{"compound": "Mn2PdNi intermetallic", "system": "(110) slab, about 8 Å thick (on the ordered crystal's own axes)", "method": "r2SCAN", "E_vac − E_F [eV]": 4.53}
{"compound": "zinc nickel chromium selenide (ZnNiCr4Se8)", "space_group": "No. 216", "method": "r2SCAN", "net magnetization [μB per atom]": 0.95}
{"compound": "InBiPBr", "system": "S substituting for Br in a sheet, under +2% of biaxial strain in its plane, 11.1% S", "method": "revTPSS", "remark": "doubtful", "net spin magnetic moment per cell [Bohr magnetons]": 0.484, "largest atomic spin magnetic moment [Bohr magnetons]": 0.073}
{"compound": "cadmium mercury selenide (Cd2HgSe3)", "space_group": "No. 156", "method": "PET-OMat-S (machine-learned potential)", "formation enthalpy [eV per atom]": -0.48}
{"compound": "LaMn2Si2", "space_group": "I4/mmm", "system": "Sb substituting for Si, under -1.5% of biaxial strain in the (001) plane, 25% Sb", "method": "PBE", "N(E) within ~0.4 eV of E_F [states/eV per atom]": 0.589, "DOS spin polarization near E_F [%]": -8.22, "net spin magnetic moment per cell [Bohr magnetons]": 7.572, "largest atomic spin magnetic moment [Bohr magnetons]": 1.982}
{"compound": "ordered Ba0.5Sr1.5InTaO6", "space_group": "No. 107", "method": "MACE-MPA-0 (machine-learned potential)", "formation enthalpy [eV per atom]": -2.76}
{"compound": "1T-HfSe2", "system": "atomically thin sheet, 1 layer", "method": "rev-vdW-DF2", "ionization potential [eV]": 5.72}
{"compound": "C", "space_group": "No. 166", "system": "O on a lattice site (site 2 of 2), 1 in 64", "method": "r²SCAN+rVV10", "remark": "doubtful: it includes the strain energy of another functional's geometry", "substitution energy [eV]": 2.89}
{"compound": "ordered Hf0.4Zr0.6S2", "system": "substitutional P impurity at the S site (site 2 of 5) in a sheet, 1 in 20", "method": "r²SCAN+D3(BJ)-ATM", "remark": "doubtful: it includes the strain energy of another functional's geometry", "substitution energy [eV]": 3.22}
{"compound": "palladium cadmium oxide (PdCdO3)", "space_group": "No. 9", "system": "(010)-oriented surface, 7.1 Å film", "method": "PBEsol", "E_vac − E_F [eV]": 6.24}
{"compound": "omega-Ti", "method": "MACE-MPA-0 (machine-learned potential)", "average volume per atom [A^3/atom]": 17.0, "observed": "Ti (P63/mmc): volume 17.66 Å³/atom (diffraction)"}
{"compound": "ordered Ge1.5Si1.5N4", "space_group": "No. 44", "system": "neutral Ge vacancy (4-fold site), 28-atom cell, from the pure elements", "method": "PBE+D3", "remark": "doubtful: it includes the strain energy of another functional's geometry", "E_f [eV]": 7.88}